Q: What does PBEsol give for A15 V3Pt (Pm-3n)?
A: The volume per atom is 13 Å³ per atom.
Experiment gives it a volume of 13.95 Å³/atom (diffraction).

Task: estimate the PET-MAD-S 1.6 (machine-learned potential) result for orthorhombic Cu2GeSe3 (Imm2).
Answer: volume per atom 22 Å³ per atom
Measurements on Cu2GeSe3 (Cc) find a volume of 21.48 Å³/atom (293 K, diffraction).

Task: estimate the MACE-MPA-0 (machine-learned potential) result for CuLaO3 (R-3c).
Answer: volume per atom 12 Å³ per atom
Experiment gives it a volume of 11.54 Å³/atom (diffraction).

Task: estimate the HSE06 result for GaIn5AsPSb4 (Cm).
Answer: volume per atom 31 Å³ per atom

Task: estimate the SCAN+rVV10 result for fluorite-type cobalt disilicide.
Answer: volume per atom 12 Å³ per atom
Experimentally, it has a volume of 12.87 Å³/atom (diffraction).

Q: What does r2SCAN+D3(BJ) give for sulfurous dichloride (P2_1/m)?
A: The volume per atom is 24 Å³ per atom.

Task: estimate the HSE06 result for In4NPAs2 (P3m1) (+3% biaxial strain in the (10-10) plane).
Answer: volume per atom 25 Å³ per atom

Task: estimate the HSE06 result for 1T-palladium ditelluride (-1% uniaxial strain along [11-20]).
Answer: volume per atom 24 Å³ per atom
In experiments on unstrained PdTe2 (P-3m1), the volume is 23.90 Å³/atom (113 K, diffraction).

Task: estimate the PBEsol result for AgPtZr4 (P4/mmm).
Answer: volume per atom 20 Å³ per atom

Q: What does r2SCAN give for C54-titanium disilicide?
A: The volume per atom is 14 Å³ per atom.
When it is measured, the volume is 14.14 Å³/atom (diffraction).

Task: estimate the MACE-MPA-0 (machine-learned potential) result for Cu4CdSrO6 (Pmm2) (+1.2% biaxial strain in the (001) plane).
Answer: volume per atom 13 Å³ per atom

Task: estimate the r2SCAN+D3(BJ) result for SrBi2O4 (R-3m).
Answer: volume per atom 19 Å³ per atom

Q: What does PBEsol give for L12 Pd3Fe (Pm-3m)?
A: The volume per atom is 14 Å³ per atom.

Task: estimate the r2SCAN result for In4As3P (Cm).
Answer: volume per atom 28 Å³ per atom

Q: What does MACE-MPA-0 (machine-learned potential) give for In3Al2As5 (R3m) (+1.5% uniaxial strain along [0001])?
A: The volume per atom is 27 Å³ per atom.

Task: estimate the PBEsol result for ScPS2 (Cm).
Answer: volume per atom 22 Å³ per atom

Task: estimate the PET-OMAD-S+D3(BJ) (machine-learned potential) result for HgI (I4/mmm) (remark: doubtful: it relaxed to a cell whose proportions differ from the given one's by over 8%).
Answer: volume per atom 31 Å³ per atom
Experiment gives it a volume of 34.92 Å³/atom (150 K, diffraction).

Q: What does EAM (force field) give for MoW4Ta2 (R-3m)?
A: The volume per atom is 16 Å³ per atom.

Task: estimate the r2SCAN result for BaZn (Pm-3m).
Answer: volume per atom 34 Å³ per atom

Task: estimate the r2SCAN+D3(BJ)-ATM result for ZrLi2K2Te4 (C222).
Answer: volume per atom 34 Å³ per atom

Task: estimate the r2SCAN-L result for Cu2Al3 (P-3m1).
Answer: volume per atom 15 Å³ per atom

Q: What does r2SCAN give for ordered Hf0.5Ti0.5SnC2 (P3m1) (-3% biaxial strain in the (11-20) plane)?
A: The volume per atom is 15 Å³ per atom.

Q: What does r2SCAN+D3(BJ) give for ScBi2SbSe2Te4 (Pm)?
A: The volume per atom is 32 Å³ per atom.

Task: estimate the PBEsol+D3(BJ) result for antifluorite dilithium telluride (-1% biaxial strain in the (001) plane).
Answer: volume per atom 21 Å³ per atom
In experiments on unstrained Li2Te (Fm-3m), the volume is 22.93 Å³/atom (diffraction).